Calculated properties

With GGA-PBEsol, we obtain for tetragonal Ge1 Pt2 Si1 Ti2 in P-4m2 ((001) plane strained biaxially by -2.4%) an atomic volume of 16.6 Å3/atom. Calculations on monoclinic S1 Se1 Sn2 Te2 in Pm with r²SCAN+rVV10 yield an atomic volume of 28.5 Å3/atom. Calculations on chalcopyrite ZnSnN<sub>2</sub> with GGA-PBEsol yield an atomic volume of 13.4 Å3/atom. Calculations on C40 CrSi<sub>2</sub> in P6<sub>2</sub>22 with MS2 yield an atomic volume of 11.6 Å3/atom. As measured, CrSi2 (P6222) has a volume of 12.02 Å³/atom (diffraction). With PET-MAD-S 1.6 (machine-learned potential), we obtain for trigonal Al3 Ru2 in P-3m1 an atomic volume of 15.3 Å3/atom. Calculations on tetragonal Br1 Sb1 Zn2 in I-42d with r²SCAN+rVV10 yield an atomic volume of 27.8 Å3/atom. With r²SCAN, we obtain for tetragonal B2 Ca1 Co2 N1 in I4/mmm (remark: doubtful) an atomic volume of 10.3 Å3/atom. With PET-MAD-S 1.6 (machine-learned potential), we obtain for rhombohedral Bi1 Cs1 Se1 Te1 in R3m an atomic volume of 37.8 Å3/atom. Calculations on tetragonal Al3 Ni1 Ru2 in P4/mmm with r²SCAN yield an atomic volume of 12.8 Å3/atom. With r²SCAN, we obtain for tetragonal Hf1 O8 Ti1 Zr2 in P-42m ((100) plane strained biaxially by +1%) an atomic volume of 11.0 Å3/atom. Calculations on monoclinic Bi1 I1 Se1 in C2/m with r²SCAN+D3(BJ) yield an atomic volume of 33.6 Å3/atom. As measured, Bi1 I1 Se1 (Pnma) has a volume of 32.34 Å³/atom (293 K, diffraction). With GGA-PBEsol, we obtain for monoclinic Ba1 Se6 Sr1 Y2 in Cm an atomic volume of 31.1 Å3/atom. Calculations on tetragonal ordered Ba<sub>0.25</sub>Ca<sub>0.75</sub>Te in P4/mmm (at 2 GPa) with r²SCAN yield an atomic volume of 34.0 Å3/atom. Calculations on tetragonal At1 Ca1 Cl1 in P4/nmm with HSE06+D3 yield an atomic volume of 29.7 Å3/atom. With r²SCAN, we obtain for tetragonal Au1 Mo1 Zn1 in P4mm an atomic volume of 15.5 Å3/atom. Calculations on monoclinic P2 V1 in C2/m with MACE-MPA-0 (machine-learned potential) yield an atomic volume of 13.5 Å3/atom. Calculations on monoclinic Al2 Ni5 Pt3 in Pm with GGA-PBEsol yield an atomic volume of 12.4 Å3/atom. Calculations on BeGeSb2 in I-42d with PET-OMat-S (machine-learned potential) yield an atomic volume of 26.1 Å3/atom. Calculations on rhombohedral perovskite KNbO<sub>3</sub> with GGA-PBEsol yield an atomic volume of 12.8 Å3/atom. In experiments on KNbO3 (P4mm), the volume is 12.98 Å³/atom (diffraction). With r²SCAN+SOC, we obtain for cubic Li1 Mg1 Pt1 Sb1 in F-43m an atomic volume of 17.0 Å3/atom. Calculations on tetragonal Ca2 N2 Ru1 in I4/mmm with r²SCAN-L yield an atomic volume of 15.9 Å3/atom. Calculations on hexagonal C1 Rb1 in P-62m with r²SCAN+D4 yield an atomic volume of 27.2 Å3/atom. With LDA, we obtain for tetragonal Ag1 Cu1 Pb1 Se4 Zn1 in I-4 an atomic volume of 24.1 Å3/atom. With HSE12s, we obtain for tetragonal Co1 Pd4 Ru3 Si4 in I-42m (remark: doubtful) an atomic volume of 14.2 Å3/atom.